DFT results

Within HSE12s, RuCo<sub>2</sub>Cu<sub>2</sub>Al<sub>5</sub> (Amm2) is found to have a calculated bandgap energy of 0.00 eV.
The (100) surface of β-ZrSi (Cmcm) (9.3 Å film) was studied in PBEsol, where its surface formation energy equals 2.56 J/m².
A rhodium dopant on an aluminum site in MgAl<sub>2</sub>O<sub>4</sub> (Cmcm) (1 in every 12 substituted) was studied in r²SCAN, where its lattice parameter a equals 2.793 Å, its b lattice parameter equals 9.222 Å, its lattice parameter c equals 9.411 Å, its mean dopant-site bond length (CN = 6) equals 2.027 Å and its change in average atomic volume equals 1.617 %.
The (11-20) face of Al<sub>3</sub>B<sub>2</sub>As<sub>5</sub> (R3m) (film 3.7 angstroms in thickness) was studied in HSE06, where its ionization energy equals 5.83 eV.
Within SevenNet-0 (machine-learned potential), a selenium dopant on a phosphorus site (9-fold site) in YbRh<sub>6</sub>P<sub>4</sub> (P3) (1 in every 12 substituted) (remark: doubtful) is found to have a substitution energy of 1.96 eV.
V<sub>2</sub>CdCl<sub>6</sub> (C2/m) was studied in rVV10 (remark: not the ground state; without LO-TO splitting), where its ω<sub>max</sub>(Γ) equals 273 1/cm.
Within r²SCAN, neutral gold on the bromine site in K<sub>2</sub>AuBr<sub>4</sub> (P4/mmm) (supercell of 28 atoms) is found to have an electronic DOS in a window of about ±0.4 eV centered on the Fermi energy of 0.172 states/eV per atom.
A thin (100)-oriented layer of MgPt<sub>2</sub>In (~8 Å thick ({110} of the parent tetragonal lattice)) was studied in MS-PBEl (remark: doubtful), where its electronic DOS in a window of about ±0.2 eV centered on the Fermi energy equals 0.429 states/eV per atom.
Within SevenNet-l3i5 (machine-learned potential), the (11-20) surface of LaNi2Ga (R-3m) (12.4 Å film) is found to have a surface formation energy of 0.98 J/m².
Zr13V2Ni12Al3 (Pm) (far pair) was studied in HSE06, where its electronic DOS in a window of about ±0.4 eV centered on the Fermi energy equals 0.532 states/eV per atom, its spin polarization near the Fermi level equals -4.57 %, its total spin magnetic moment of the cell equals 4.786 μ_B and its largest local spin magnetic moment μ<sub>spin</sub> equals 2.726 μ_B.
keithconnite (Pd<sub>20</sub>Te<sub>7</sub>) was studied in TM (remark: doubtful: it includes the strain energy of another functional's geometry), where its formation energy equals -0.34 eV atom⁻¹.
Within PBEsol+DMFT, a nitrogen dopant on an oxygen site (site 4 of 8) in HfTa<sub>2</sub>TiO<sub>8</sub> (Cm) (1 in every 24 substituted) is found to have a maximum dynamically screened moment of a d shell in the paramagnetic state of 0.275 μ_B and a maximum short-time (τ = 0) d-shell moment of 1.237 μ_B.
The (100) face of InGa<sub>4</sub>As<sub>2</sub>Sb<sub>3</sub> (I-4m2) (film 6.4 angstroms in thickness) was studied in r2SCAN+rVV10 (remark: doubtful), where its work function Φ equals 4.67 eV.
Within r2SCAN+SOC, WMo2Ru5 (Fmm2) is found to have an electronic DOS in a window of about ±0.4 eV centered on the Fermi energy of 0.798 states/eV per atom.
Within HSE06+D3(BJ), a sheet of AsP (R-3m) (2 layers) is found to have a calculated bandgap energy of 1.85 eV. Experimentally, bulk P0.5As0.5 (alloy, Cmce) has a band gap of 0.26 eV (absorption edge from polarised infrared reflection).
The (11-20) face of Pb<sub>2</sub>Cd<sub>2</sub>SnSe<sub>5</sub> (R-3m) (film 8.4 angstroms in thickness) was studied in SCAN, where its calculated minimum vertical band gap equals 1.086 eV.
Within PBEsol, a gallium dopant on an iron site (site 5 of 7) in Fe<sub>11</sub>Co<sub>2</sub>Pt<sub>2</sub>Ni (Pmm2) (1 in every 22 substituted) is found to have an electronic DOS in a window of about ±0.4 eV centered on the Fermi energy of 0.874 states/eV per atom, a spin polarization near the Fermi level of -51.38 %, a total spin magnetic moment of the cell of 65.41 μ_B and a largest local spin magnetic moment μ<sub>spin</sub> of 2.791 μ_B.
Within HSE06, Pt<sub>7</sub>Ag<sub>2</sub> (P-31m) is found to have a calculated bandgap energy of 0.00 eV.
The (110) face of MgAgSn (F-43m) (film 13.7 angstroms in thickness) was studied in MS-B86bl (remark: doubtful: it includes the strain energy of another functional's geometry), where its surface formation energy equals 0.81 J/m².
A neutral P vacancy in Sc2PAs (P63/mmc) (32-atom cell, from the pure elements) was studied in BEEF-vdW (remark: doubtful: it includes the strain energy of another functional's geometry), where its formation energy equals 3.45 eV.
Within LDA, Ga<sub>2</sub>PbBr<sub>6</sub> (R3) is found to have a calculated largest gap near E<sub>F</sub> of 2.257 eV and a calculated energy separation between the highest filled and lowest empty states of 2.257 eV.
Within r²SCAN, the (010) face of Si<sub>3</sub>Ge<sub>2</sub>Sn (Cm) (d<sub>slab</sub> = 8.0 Å, hydrogen termination) is found to have an electron affinity of 3.39 eV.
Within PET-MAD-S 1.6 (machine-learned potential), Pb4Sn4S2Te3Se3 (P2/m) is found to have a bulk modulus of 45 GPa.
Bi<sub>6</sub>TeO<sub>12</sub> (R-3) was studied in MACE-MPA-0 (machine-learned potential), where its G<sub>Hill</sub> equals 26.19 GPa, its VRH Young's modulus equals 71.34 GPa, its C<sub>11</sub> equals 107.0 GPa, its C<sub>12</sub> equals 62.74 GPa, its C<sub>13</sub> equals 67.67 GPa and its C<sub>33</sub> equals 194.2 GPa.
Within PET-OMat-S (machine-learned potential), Zr<sub>2</sub>AuAl<sub>2</sub> (C2/m) is found to have a formation energy of -0.56 eV atom⁻¹.
Within N12-SX, a two-dimensional structure of HfZr<sub>2</sub>S<sub>6</sub> (R-3) (layer count 2) is found to have a calculated minimum vertical band gap of 2.520 eV.
Within r²SCAN, a neutral vacancy on the ruthenium sublattice in RuPt<sub>2</sub> (I4/mmm) (supercell of 27 atoms) is found to have an electronic DOS in a window of about ±0.4 eV centered on the Fermi energy of 1.186 states/eV per atom.
Hg substituting for In (site 1 of 2) in Zr5AgIn4 (P4/mmm) (1 in 16) was studied in SevenNet-0 (machine-learned potential), where its substitution energy equals 0.30 eV.
Within r²SCAN, a germanium dopant on an antimony site in Au<sub>7</sub>AgIn<sub>2</sub>Sb<sub>2</sub> (C2/m) (1 in every 4 substituted) is found to have a substitution energy of 0.45 eV.
A vanadium dopant on a germanium site in argutite (GeO<sub>2</sub>) (1 in every 8 substituted) was studied in DD-PBE0, where its calculated largest gap near E<sub>F</sub> equals 4.000 eV, its calculated energy separation between the highest filled and lowest empty states equals 4.000 eV, its total spin magnetic moment of the cell equals 1 μ_B and its largest local spin magnetic moment μ<sub>spin</sub> equals 0.873 μ_B. Experiment gives undoped GeO2 (rutile, P42/mnm) a band gap of 4.6 eV (single crystal, spectroscopic ellipsometry).
Within r2SCAN+D4, the (010) face of CdHg<sub>4</sub>SSe<sub>4</sub> (Imm2) (film 6.5 angstroms in thickness) is found to have an ionization energy of 5.45 eV.
Within HSE12, rock-salt MgSe (Fm-3m) is found to have a bulk modulus of 67 GPa. As measured, it has a bulk modulus of 62.8 GPa (powder, energy-dispersive X-ray diffraction under pressure).